Calculated properties

We ran DFT-PBEsol on TaMgN2 [I41/amd, #141] and found that its density of states N(E) averaged over approximately E_F ± 0.2 eV is 0.217 states/eV per atom.
We ran r²SCAN+rVV10 on Ti2SnS6 [P-3m1] and found that its calculated minimum direct energy gap is 0.733 eV.
When InScY2N4 [Cmmm, #65] (at 8 GPa) is calculated with DFT-r2SCAN, the min. optical phonon freq. at Γ (imag. as negative) is 105.8 cm^-1.
When Pb3SnS3Se [R3m, #160] is calculated with MACE-MPA-0 (machine-learned potential), the heat of formation is -0.5 eV per atom.
We ran r²SCAN+SOC on InSc2LaN [P4/mmm, #123] and found that its density of states N(E) averaged over approximately E_F ± 0.4 eV is 0.578 states/eV per atom.
We ran DFT-HSE06 on PdLaGe2Si [I4mm, #107] and found that its min. optical phonon freq. at Γ (imag. as negative) is 97.33 cm^-1.
When WSeTe [C2/m, #12] is calculated with rVV10, the average volume per atom is 25 Å3/atom.
When YBa3 [Fm-3m, #225] is calculated with AM05, the density of states N(E) averaged over approximately E_F ± 0.2 eV is 1.244 states/eV per atom and the mean Fermi speed is 2.763 10⁵ m/s.
We ran DFT-HSE06 on AlNbTiC [P-3m1, #164] and found that its calculated VBM–CBM gap is 0.0 eV.
We ran MACE-MPA-0 (machine-learned potential) on YNaSSe [R3m, #160] and found that its Hill-averaged shear modulus G_H is 24.16 GPa, its isotropic Young's modulus in the Voigt–Reuss–Hill (VRH) scheme is 59.72 GPa, its c11 is 89.01 GPa, its c12 is 23.15 GPa, its c13 is 17.28 GPa and its c33 is 55.98 GPa.
We ran vdW-DF on Mg2LaSi2 [I4/mmm, #139] and found that its average volume per atom is 22 Å3/atom.
We ran PET-OMat-S (machine-learned potential) on Zn3MgS2Te2 [R3m, #160] and found that its average volume per atom is 26 Å3/atom.
When herzenbergite (SnS) ((100) in-plane biaxial strain of +1%) is calculated with HSEsol, the calculated VBM–CBM gap is 1.5 eV. In the lab, unstrained SnS (orthorhombic layered, Pnma) shows a band gap of 1.15 eV (80 K, optical absorption).
We ran DFT-PBEsol on Sr2Au3Ge [R-3m] and found that its c33 is 109.5 GPa, its c44 is 25.93 GPa, its ν_H is 0.339, its longitudinal sound speed in the polycrystalline material is 3.254 km/s, its shear sound speed (polycrystalline) is 1.606 km/s and its Debye temperature Θ_D from the average sound velocity is 191.8 K.
When AuBa2O2Cl [R-3m, #166] is calculated with DFT-r2SCAN, the average electron effective mass is 0.69 m0.
We ran MS1 on Ni7Ge [Fm-3m, #225] ((001) in-plane biaxial strain of +1.2%) and found that its density of states N(E) averaged over approximately E_F ± 0.2 eV is 0.788 states/eV per atom, its spin polarization around the Fermi energy is -59.46 % and its max. atomic spin moment m_s is 0.935 μ_B.
We ran DFT (LDA) on VWC2 [Pmm2, #25] and found that its heat of formation is -0.2 eV per atom.
We ran r²SCAN+rVV10 on YNiSe [Amm2, #38] and found that its heat of formation is -1.2 eV per atom.
We ran DFT-PBEsol on Ti3Cu2Al [P4/mmm] and found that its ρλ perpendicular to the c-axis is 7.373 10⁻¹⁶ Ω m², its c-axis resistivity–mean free path product is 21.19 10⁻¹⁶ Ω m², its ν_H is 0.319, its longitudinal sound speed in the polycrystalline material is 6.023 km/s, its shear sound speed (polycrystalline) is 3.106 km/s and its Debye temperature Θ_D from the average sound velocity is 425.4 K.
When AlGa2BP4 [P3m1, #156] (+3% biaxial (10-10) strain at constant perpendicular cell length) is calculated with DFT-r2SCAN (remark: without LO-TO splitting), the highest-frequency Γ mode without LO–TO splitting is 652 cm^-1.
When Cu2NiSc3 [Cmmm, #65] ((001) in-plane biaxial strain of +1.5%) is calculated with PET-OMat-S (machine-learned potential) (remark: without LO-TO splitting), the highest-frequency Γ mode without LO–TO splitting is 221 cm^-1.
We ran PET-MAD-S 1.6 (machine-learned potential) on Al3CuAg2W2 [P4mm, #99] and found that its average volume per atom is 15 Å3/atom.
When Al4NbZr [F-43m, #216] ((001) in-plane biaxial strain of -0.5%) is calculated with DFT-r2SCAN (remark: without LO-TO splitting), the highest-frequency Γ mode without LO–TO splitting is 530 cm^-1.
When AlAgMg2Se4 [I-42m, #121] ((001) in-plane biaxial strain of +0.8%) is calculated with HISS, the calculated VBM–CBM gap is 3.3 eV.
When In3Al2P2As3 [Imm2] (+3% shear strain between [100] and [001]) is calculated with DFT-PBEsol, the min. optical phonon freq. at Γ (imag. as negative) is 44.27 cm^-1.
When Al4N3P [Pmm2] is calculated with PET-MAD-S 1.6 (machine-learned potential), the bulk elastic modulus is 156 GPa.
We ran DFT-r2SCAN on HfNbSi2As2 [P4mm] and found that its density is 7.821 g cm⁻³, its mean NN distance is 2.641 Å, its a is 3.540 Å, its lattice constant c is 8.087 Å and its mean Hf-site bond distance (CN = 9) is 2.767 Å.
We ran MACE-MPA-0 (machine-learned potential) on FeCr2SnO6 [R3] and found that its min. optical phonon freq. at Γ (imag. as negative) is 129.2 cm^-1.
We ran PET-OMAD-S (machine-learned potential) on Ga3In4N7 [R3m, #160] and found that its c44 is 53.02 GPa, its ν_H is 0.309, its Vickers hardness (empirical model) is 9.635 GPa, its longitudinal sound speed in the polycrystalline material is 5.905 km/s, its shear sound speed (polycrystalline) is 3.104 km/s and its Debye temperature Θ_D from the average sound velocity is 431.6 K.
We ran DFT-r2SCAN on Sn2Ge3Se2Te3 [Cm, #8] and found that its heat of formation is -0.2 eV per atom.
We ran LAK on RuCoNiAl3 [P4mm] (-1% biaxial strain in the (110) plane) and found that its density of states N(E) averaged over approximately E_F ± 0.2 eV is 0.313 states/eV per atom.
When AlZnAsS [R3m, #160] ((0001) in-plane biaxial strain of -2.4%) is calculated with MS-B86bl, the E(ε) − E(0) is 12.43 meV/atom and the average in-plane stress (tensile positive) is -4.052 GPa.